- Ti2VSi2 in P4/mbm, [110] axis strained uniaxially by +1%: HSE (remark: without LO-TO splitting) top zone-centre optical mode 504 1/cm
- CaAgSb in P6_3mc: GGA-PBEsol V/N 24.0 Å3/atom; vs experiment: CaAgSb (Pnma): volume 24.75 Å³/atom (diffraction)
- HfPdCu4 in F-43m: DFT-LDA V/N 12.6 Å3/atom
- Sn2WMoSe8 in P3m1: r2SCAN+rVV10 V/N 23.0 Å3/atom
- CdAlSbSe in R3m, biaxial ε_∥ = -1.2%, (0001) plane: r2SCAN+D3(BJ) calculated lowest direct bandgap 0.860 eV
- HfRhPt in Imm2: r²SCAN formation energy -0.84 eV/atom
- Ba2CoSi in R3m: BEEF-vdW V/N 33.8 Å3/atom
- CsO4Br in F-43m: GGA-PBEsol mean electronic dielectric constant ε_∞ 2.377, direction-averaged n(0) 1.542, birefringence n_∥ − n_⊥ relative to the optic axis 0.000, lowest ω_opt(Γ) (< 0 if imaginary) -46.70 1/cm
- RuNi4Al5 in P4/mmm: HSE12 calculated bandgap 0.00 eV
- Sr2CdO2ClBr in I4mm, in the Sr2ZnO2ClBr lattice: HSE calculated bandgap 1.93 eV
- Ga3PAsSb in P3m1: PET-MAD-S 1.6 (machine-learned potential) (remark: without LO-TO splitting) top zone-centre optical mode 353 1/cm
- BaMgAlSn2 in I-4m2, +2.25% [001]/[100] shear strain: DFT-LDA average DOS within approximately ±0.2 eV of the Fermi level 0.409 states/eV per atom, energy relative to the unstrained structure 0.685 meV per atom, τ_shear 0.350 GPa
- AlSb in P6_3/mmc: HSE average DOS within approximately ±0.2 eV of the Fermi level 0.289 states/eV per atom, average Fermi velocity 8.891 10⁵ m/s
- Fr2Ga2Bi2O in C2/m: r2SCAN+D3(BJ) formation energy -0.75 eV/atom
- Sn3GeS2Se6 in P3m1, biaxial ε_∥ = -1.6%, (0001) plane: TM (remark: doubtful: the gap is so narrow that the bands may be crossed or inverted) calculated lowest direct bandgap 0.492 eV
- Cs2NaAlF6 in Fm-3m: GAM lowest ω_opt(Γ) (< 0 if imaginary) 83.50 1/cm, mean electronic dielectric constant ε_∞ 2.184, direction-averaged n(0) 1.478, birefringence n_∥ − n_⊥ relative to the optic axis 0.000
- KF2H in P6_3/mmc: r²SCAN formation energy -2.41 eV/atom; vs experiment: KF2H (tetragonal, I4/mcm): formation enthalpy -920.1 kJ/mol, or -2.384 eV/atom (298 K)
- KBSiS4 in I-4: SevenNet-l3i5 (machine-learned potential) stiffness matrix element C44 0.70 GPa, Poisson's ratio ν_H in the Hill approximation 0.426
- SnCd4Se2Te3 in R3m: PET-OMAD-S (machine-learned potential) lowest ω_opt(Γ) (< 0 if imaginary) 31.38 1/cm
- BaCu2Se2 in P-3m1: r²SCAN lowest ω_opt(Γ) (< 0 if imaginary) 41.25 1/cm
- HfVGe2 in Imm2: PET-OMat-S (machine-learned potential) V/N 18.2 Å3/atom
- Cr6AlGaN2 in Fm-3m: HSE formation energy 0.41 eV/atom
- PdCd in Pmma, in the PdAg lattice: LDA (VWN) average DOS within approximately ±0.4 eV of the Fermi level 0.284 states/eV per atom
- Co2Al2PbSi in Imma, in the Co2Al2SiGe lattice: GGA-PBEsol average DOS within approximately ±0.4 eV of the Fermi level 0.490 states/eV per atom
- Ba2Zn2OSe2F2 in I4/mmm: HSE06+BSE binding energy of the lowest Q = 0 exciton 0.463 eV
- LaCr2Si2C in P4/mmm, [001] axis strained uniaxially by -0.5%: DFT-LDA average DOS within approximately ±0.2 eV of the Fermi level 0.704 states/eV per atom, energy relative to the unstrained structure 0.318 meV per atom, uniaxial normal stress (compression negative) -1.379 GPa
- EuCuSF in P4/nmm: HSE formation energy -2.22 eV/atom
- Cs2HfCl4Br2 in C2/m, biaxial ε_∥ = +1%, (100) plane: r²SCAN longest Br bond length in the first coordination shell 2.626 Å, out-of-plane strain normal to (100) -0.528 %
- NiAgC4N4 in Cmcm: GGA-PBEsol net magnetization 0.10 μ_B/atom
- BaCa2S3 in Immm: r²SCAN mean electronic dielectric constant ε_∞ 4.544, direction-averaged n(0) 2.132
- MnSnS4 in P2/m, +4.5% [010]/[001] shear strain: r2SCAN+rVV10 average DOS within approximately ±0.2 eV of the Fermi level 0.045 states/eV per atom, spin polarization near the Fermi level 34.44 %, largest local spin magnetic moment μ_spin 3.201 μB, energy relative to the unstrained structure 6.834 meV per atom, τ_shear 2.353 GPa
- Pt5Cu4 in I4/mmm: SG4 average DOS within approximately ±0.2 eV of the Fermi level 0.948 states/eV per atom